Calculated properties

SrAg₂SiS₄ in No. 23 was studied in DD-r²SCANH with spin-orbit coupling, where its calculated E_g equals 2.17 eV. In the lab, SrAg2SiS4 (tetragonal Ag2BaGeS4 type, I-42m) shows a band gap of 2.08 eV (powder, diffuse reflectance).

Ba3Fe2O6 in I4/mmm was studied in r²SCANh, where its calculated E_g equals 2.70 eV.

the lutetium iridium platinum silicide LuIrPtSi₂ in No. 129 was studied in DFT (r2SCAN), where its calculated E_g equals 0.00 eV.

Within DD-r²SCANH with spin-orbit coupling, CaZn2N2 in P-3m1 is found to have a calculated E_g of 2.07 eV. When it is measured, the band gap is 1.98 eV (trigonal, isostructural to CaMg2N2, ceramic, 10 K, photoluminescence).

Within DFT-PBEsol, the copper titanium selenide CuTi₄Se₈ in No. 164 is found to have a calculated E_g of 0.00 eV.

Within hybrid DFT (HSE06), BaPbO₃ (barium lead oxide) in No. 74 is found to have a calculated E_g of 0.50 eV.

Within r²SCAN+rVV10, TlSe-type InGaSe2 in I4/mcm is found to have a calculated E_g of 0.00 eV.

intermetallic Y₃ZnIn₂ in No. 123 was studied in DFT (r2SCAN), where its calculated E_g equals 0.00 eV.